Calculated properties

At the r²SCAN+rVV10 level, As on the Si site (As_Si) in alpha-SrSi2 (1 in 16) (remark: doubtful: it includes the strain energy of another functional's geometry) shows a substitution energy of -0.2 eV.
According to MACE-MPA-0 (machine-learned potential), ordered PbS0.5Te0.5 (R-3m, No. 166) has a formation energy from the elements of -0.5 eV per atom.
At the revPBE+D3(BJ) level, the (100) ordered Ga0.2Al0.8P surface (Imm2, No. 44) (5.8 Å film) (remark: doubtful: it includes the strain energy of another functional's geometry) shows an E_surf of 1.3 J/m2.
According to PBE0@PBE, the (010) ordered Sn0.5Si0.5O2 surface (P2_12_12, No. 18) (4.9 Å film) has an ionization potential of 9.7 eV.
At the GGA-PBEsol level, a thin (110)-oriented layer of AlAs (about 8 Å thick, with P for the outermost As) shows an ionization potential of 5.6 eV.
According to GGA-PBE, the (11-20) ScAlAs2 surface (R-3m, No. 166) (3.8 Å film) has a nearest-neighbor distance averaged over all atoms of 2.494 Å, a film thickness (nucleus to nucleus) of 2.399 Å and a shortest interatomic distance of 2.451 Å.
According to rVV10, a 2D form of SnO (Pnma, No. 62) (4 layers) has an energy of cleavage of 0.4 J/m2.
At the r²SCAN level, the (11-20) ordered In0.8Ga0.2As0.4Sb0.6 surface (R3m, No. 160) (8.9 Å film) (remark: doubtful: it includes the strain energy of another functional's geometry) shows an E_surf of 0.5 J/m2.
At the GGA-PBEsol level, the (100) CoPtGeSi surface (Pmn2_1, No. 31) (7.0 Å film) shows an E_surf of 2.0 J/m2.
At the HSE06@PBE level, the (010) Ca2PbO4 surface (Pbam, No. 55) (9.9 Å film) shows an ionization potential of 6.3 eV.
At the DFT-LDA level, a thin (001)-oriented layer of RhCo (about 8 Å thick ({10-11} on the underlying hexagonal axes), with Pt for the outermost Co) shows a work function of 5.5 eV.
According to GGA-PBEsol, Hf2Au (I4/mmm) has a volume of 20 A^3/atom. In experiments on it, the volume is 20.19 Å³/atom (diffraction).
At the rev-vdW-DF2 level, a neutral Te vacancy (V_Te) (site 3 of 7) in ordered MoS0.25Te1.75 (P3m1, No. 156) (36-atom cell) shows a mean radial displacement of the defect's first coordination shell (positive outward) of 0.140 Å and a maximum host-atom displacement of 0.229 Å.
According to PBE0@PBE, AlTaO4 (C2/m, No. 12) has a calculated Eg (direct) of 7.032 eV.
At the r²SCAN level, Mo2CrWB16 (P-1, No. 2) (remark: doubtful: it includes the strain energy of another functional's geometry) shows a formation energy from the elements of -0.2 eV per atom.
According to MACE-MPA-0 (machine-learned potential), Li2TiGeO5 (P4/nmm, No. 129) has a formation energy from the elements of -2.5 eV per atom.
According to GGA-PBE, AuAg (P-6m2, No. 187) (remark: doubtful) has a density of states within about 0.2 eV of the Fermi energy of 0.289 states/eV per atom.
At the DFT-LDA level, Sn on the Co site (Sn_Co) in KCoO2 (Cmme, No. 67) (1 in 8) shows an a-axis lattice constant of 5.275 Å, a b of 5.268 Å, a c lattice constant of 7.848 Å, an average nearest-neighbor distance at the doped site of 1.907 Å and a lattice volume change on a per-atom basis of 3.744 %.
According to PBE+D3(BJ), a sheet of Mg2H2O3 (P-3m1) (2 layers) has an ionization potential of 3.8 eV.
At the GGA-PBEsol level, the (100) CaAg surface (Cmcm, No. 63) (4.0 Å film) shows a nearest-neighbor distance averaged over all atoms of 2.892 Å, a film thickness (nucleus to nucleus) of 2.238 Å and a shortest interatomic distance of 2.761 Å.
At the GGA-PBE level, Ag3Ir (Pm-3m, No. 221) shows a volume of 17 A^3/atom.
According to GGA-PBE, the (100) TiMoGeSi3 surface (C2, No. 5) (8.3 Å film) (remark: doubtful: it includes the strain energy of another functional's geometry) has an E_surf of 1.7 J/m2.
At the GGA-PBE level, a thin (11-20)-oriented layer of NaCrSe2 (about 8 Å thick (on the ordered crystal's own axes)) shows a largest atomic spin magnetic moment of 2.876 μB.
According to HSE06@PBE, the (100) ordered AlP0.6As0.4 surface (Imm2, No. 44) (7.9 Å film) has an electron affinity χ of 4.0 eV.
At the GGA-PBE level, the (110) surface of CsI (Fm-3m) (11.1 Å film) shows an E_surf of 0.1 J/m2.
According to GFN1-xTB (tight binding), a neutral Ge antisite on the Si site (Ge_Si) (site 2 of 2) in ordered Ge0.5Si2.5N4 (I-4, No. 82) (28-atom cell) has a calculated max. energy gap near EF of 3.682 eV and a calculated ε(lowest unoccupied) − ε(highest occupied) of 3.682 eV.
At the GGA-PBE level, a neutral S self-interstitial (S_i) in ordered CuIn0.5Ga0.5S2 (I-4, No. 82) (32-atom cell, from the pure elements) shows a formation energy E_f of 1.9 eV.
According to HSE, GaAl4As3Sb2 (Cm) has a calculated max. energy gap near EF of 0.859 eV and a calculated ε(lowest unoccupied) − ε(highest occupied) of 0.859 eV.
At the r²SCAN level, a neutral Ni-on-Al antisite (site 3 of 4) in NiCu2Al4 (R3m) (28-atom cell) shows a density of states within about 0.4 eV of the Fermi energy of 0.438 states/eV per atom.
According to SevenNet-0 (machine-learned potential), O substituting for N in willemite-II Si3N4 (I-43d) (1 in 16) has a substitution energy of -1.2 eV.
According to r²SCAN, the (11-20) surface of Be2YN2Br (P-6m2) (7.8 Å film) (remark: doubtful: the cells may differ in a second way, such as a distortion that only some of them made, so their differences needn't come from the stated change) has a calculated band gap of 1.2 eV.
At the MACE-MPA-0+D3(BJ) (machine-learned potential) level, a 2D form of ordered Hf0.8Zr0.2Se2 (C2/m, No. 12) (1 layer) shows a formation energy from the elements of -1.3 eV per atom.